MACE-MPA-0 (machine-learned potential) run on Mo3W2Nb3 (Immm) finished: atomic volume = 16.7 Å³ per atom
MACE-MPA-0 (machine-learned potential) run on PtBa4TeI2 (P2/m) finished: atomic volume = 43.1 Å³ per atom
PBEsol run on BaSbAs2 (C2/m), under 4 GPa finished: atomic volume = 26.2 Å³ per atom
PBEsol run on TiLaNO2 (I2_12_12_1), (001) plane strained biaxially by +1% finished: atomic volume = 12.2 Å³ per atom
LDA run on purple plague (Al2Au) (Fm-3m) finished: atomic volume = 17.7 Å³ per atom [experimental value: volume 18.00 Å³/atom (diffraction)]
PET-MAD-S 1.6 (machine-learned potential) run on RuLa3Mg (Pm-3m), (001) plane strained biaxially by -0.5% finished: atomic volume = 33.6 Å³ per atom
PBEsol run on Co2FeNiS6 (R3) finished: atomic volume = 13.6 Å³ per atom
PET-OMat-S (machine-learned potential) run on NiCo6Fe2Lu3 (R-3m) finished: atomic volume = 14.1 Å³ per atom
HSE06 run on CdMgCa4P2As2 (Cm) finished: atomic volume = 24.7 Å³ per atom
Buckingham (force field) run on TiO2 (P63/mmc), at 8 GPa finished: atomic volume = 23.5 Å³ per atom [experimental value: TiO2 (P42/mnm) at ambient pressure: volume 10.41 Å³/atom (diffraction)]
EAM (force field) run on NiPt2Ta (I4/mmm) (remark: doubtful: it relaxed to a cell whose proportions differ from the given one's by over 8%) finished: atomic volume = 14.4 Å³ per atom
HSE06 run on Al5Co2Ta (I4/mmm) finished: atomic volume = 13.4 Å³ per atom